Simulation summary

Sr2IrO4 (Pbam, no. 55) | DFT-r2SCAN | largest site-resolved magnetic moment 0.45 Bohr magnetons | magnetic polarization J 0.00 T | magnitude of the spin polarization at the Fermi level 0.00 % | E(lowest non-FM order) − E(FM) -2 meV per magnetic atom; vs lab value: Sr2IrO4 (I41/acd): saturation moment per atom = 0.0071 μB (polycrystal, 5 K, weak ferromagnet, moment at 70 kOe, vibrating sample magnetometer); Sr2IrO4 (tetragonal layered perovskite, I41/acd): ordered moment = 0.208 μB (single crystal, for Ir, 4 K, single-crystal neutron diffraction)
Nb2VC3 (C2/m, no. 12) | DFT-r2SCAN | largest site-resolved magnetic moment 0.58 Bohr magnetons | magnetic polarization J 0.00 T | magnitude of the spin polarization at the Fermi level 0.00 % | E(lowest non-FM order) − E(FM) -9 meV per magnetic atom
Ta7S12 (Pnnm, no. 58) | r²SCAN+rVV10 (remark: the magnetic order is undecided) | largest site-resolved magnetic moment 0.32 Bohr magnetons | magnetic polarization J 0.00 T | magnitude of the spin polarization at the Fermi level 0.00 % | E(lowest non-FM order) − E(FM) -2 meV per magnetic atom
Mn16AsO31 (Fmm2, no. 42) | r²SCAN+U | largest site-resolved magnetic moment 2.78 Bohr magnetons | magnetic polarization J 0.63 T | magnitude of the spin polarization at the Fermi level 100 % | E(lowest non-FM order) − E(FM) -22 meV per magnetic atom
Sr23NiNb4O32 (P1) | DFT-r2SCAN (remark: the magnetic order is undecided) | largest site-resolved magnetic moment 0.41 Bohr magnetons | magnetic polarization J 0.02 T | E(lowest non-FM order) − E(FM) 0.0 meV per magnetic atom
Sc3Fe8Al (P3m1, no. 156) | DFT-r2SCAN | largest site-resolved magnetic moment 2.54 Bohr magnetons | magnetic polarization J 0.00 T | magnitude of the spin polarization at the Fermi level 0.00 % | E(lowest non-FM order) − E(FM) -5 meV per magnetic atom
Cs2MnO4 (Pnma, no. 62) | r²SCAN+U (remark: the magnetic order is undecided) | largest site-resolved magnetic moment 0.82 Bohr magnetons | magnetic polarization J 0.08 T | E(lowest non-FM order) − E(FM) 0.0 meV per magnetic atom
La2IrO6 (P212121, no. 19) | DFT-r2SCAN | largest site-resolved magnetic moment 1.10 Bohr magnetons | magnetic polarization J 0.00 T | E(lowest non-FM order) − E(FM) -17 meV per magnetic atom